Simulation summary

LaGa2 (space group P6/mmm) (-2% uniaxial strain along [1-100]) was studied in MS2, where its volume equals 23.2 Å^3/atom. Measurements on unstrained LaGa2 (P6/mmm) find a volume of 23.71 Å³/atom (diffraction).
AgPSe (space group Pnma) was studied in DFT (r2SCAN), where its D(E) averaged from about 0.4 eV below to about 0.4 eV above E_F equals 0.117 states/eV per atom.
Within DFT-PBEsol, PtAgCuAl5 (space group P3m1) is found to have a D(E) averaged from about 0.2 eV below to about 0.2 eV above E_F of 0.263 states/eV per atom.
IrCu (space group Pm-3m) was studied in hybrid DFT (HSE06), where its elastic tensor component C44 equals 188.8 GPa, its largest local magnetic moment (spin contribution) equals 0.931 μ_B and its polycrystalline Poisson's ratio ν (Hill average) equals 0.357.